| Crystal | Symmetry | Case | Functional | Remark | Result | experimental value |
|---|---|---|---|---|---|---|
| NaLaSn2O6 | P4/mmm | - | DFT (r2SCAN) | - | average electron effective mass 0.25 m0 | - |
| quartz (SiO2) | P3121, No. 152 | [0001] axis strained uniaxially by -2% | DFT (PBEsol) | - | atomic volume 12.7 Å3/atom | unstrained SiO2 (P3121): volume 12.62 Å³/atom (diffraction) |
| Mn2SeTe | P2/m, No. 10 | +3% uniaxial deformation along [001], cell otherwise fixed | hybrid DFT (HSE06) | - | computed band gap 1.14 eV | Mn2SeTe (alloy, P63mc): band gap 2.7 eV (film, UV-visible optical transmission) |
| Pb7S2Se5 | Immm, No. 71 | - | DFT (PBE) | doubtful | hole eff. mass (directional harmonic avg.) 0.136 m0 | - |
| Ag3Ga3Sn2 | Pmm2, No. 25 | - | PBE+SOC | doubtful: it includes the strain energy of another functional's geometry | formation energy from the elements 0.05 eV per atom | - |
| B2 CoAl | Pm-3m | - | DFT (PBE) | doubtful | largest local spin magnetic moment μ_spin 0.000 μB | - |
| YInGeSiO7 | P1 | +2% biaxial strain in the (001) plane, other dimensions held | DFT (PBEsol) | - | average electron effective mass 0.39 m0 | - |
| hexagonal antiperovskite LiBa3N | - | - | WC | - | DOS within ~0.2 eV of E_F 0.778 states/eV per atom | - |
| Zr3Si3N8 | C2 | - | DFT (PBEsol) | doubtful | hole eff. mass (directional harmonic avg.) 1.402 m0 | - |
| WMoN2 | P3m1, No. 156 | - | DFT (PBEsol) | - | DOS within ~0.4 eV of E_F 0.398 states/eV per atom | - |
| HfZrGe2O8 | I-4, No. 82 | - | DFT (PBEsol) | - | formation energy from the elements -2.72 eV per atom | - |
| K4HgAs2 | R-3m, No. 166 | - | DFT (PBE) | - | average electron effective mass 0.26 m0 | - |
| InPS4 | I-4 | - | DFT-LDA | - | bulk elastic modulus 27 GPa | - |
| BiSbSe2Te | - | two-dimensional structure | DFT-LDA | - | valence band maximum below the vacuum level 5.65 eV | - |
| Zn7S5Se2 | I-4m2, No. 119 | - | Stillinger-Weber (force field) | - | lowest Γ-point phonon frequency excluding acoustic modes (imaginary reported as negative) 46.74 1/cm | - |
| In2Pd3Ge | R-3m, No. 166 | - | SevenNet-0 (machine-learned potential) | without LO-TO splitting | highest phonon wavenumber at q = 0 (without LO–TO splitting) 224 1/cm | - |
| Ga2AlBAs4 | Pm, No. 6 | - | PBEsol0 | - | computed direct gap E_g,dir 2.003 eV | - |
| Cs2LiSbCl6 | P4/mmm, No. 123 | lattice fixed to that of Cs2LiSbBr6 | hybrid DFT (HSE06) | - | computed band gap 1.13 eV | - |
| GdScF6 | P-3m1, No. 164 | - | DFT (PBE) | - | crystal density 4.638 g cm⁻³; average nearest-neighbor distance 2.191 Å; unit-cell parameter a 3.916 Å; length of lattice vector c 8.523 Å; average nearest-neighbor distance at the 8-coordinate Gd site 2.309 Å | - |
| NiAu2InSn | P3m1 | at 4.5 GPa | WC | - | computed band gap 0.00 eV | - |
| HfTiZr2O8 | P-42m, No. 111 | [001] axis strained uniaxially by -1.5% | DFT (PBEsol) | - | atomic volume 10.6 Å3/atom | - |
| GeSiO4 | C2/m | on the lattice of HfSiO4 | HSE06@PBE | - | computed band gap 1.75 eV | - |
| MgZnTe2 | P3m1 | - | DFT (PBEsol) | - | computed band gap 1.26 eV | - |
| Ce2YLuO6 | Pm, No. 6 | - | DFT (PBE) | - | formation energy from the elements -3.41 eV per atom | - |
| KCuH3 | I4/mcm | -1.2% uniaxial strain along [110] | DFT (r2SCAN) | doubtful: the cells may differ in a second way, such as a distortion that only some of them made, so their differences needn't come from the stated change; without LO-TO splitting | highest phonon wavenumber at q = 0 (without LO–TO splitting) 1659 1/cm | - |
| TaNb3As2Sb2 | Pmm2 | - | rSCAN | - | computed band gap 0.00 eV | - |
| LiCuCl2 | R-3m, No. 166 | P = 9 GPa | PW91 | - | average electron effective mass 0.40 m0 | - |
| PtNi3Ge4 | Pm, No. 6 | - | RPBE | doubtful: it includes the strain energy of another functional's geometry | formation energy from the elements -0.29 eV per atom | - |
| Bi2MnFeO6 | R3, No. 146 | biaxial ε_∥ = +1%, (0001) plane | MACE-MPA-0 (machine-learned potential) | - | E_strained − E_unstrained 1.107 meV per atom; mean in-plane stress σ_∥ (positive = tensile) 1.862 GPa | - |
| MnFe7 | Cmmm, No. 65 | +1% (010) biaxial strain, out-of-plane dimension fixed | LDA (VWN) | - | magnetic moment per atom 1.94 μB per atom | - |
| Sc4O3S3 | P2/m, No. 10 | - | r²SCAN+D3(BJ) | - | atomic volume 15.5 Å3/atom | - |
| ThAu2Al2 | P4/nmm, No. 129 | biaxial ε_∥ = +1.5%, (110) plane | DFT (r2SCAN) | without LO-TO splitting | highest phonon wavenumber at q = 0 (without LO–TO splitting) 326 1/cm | - |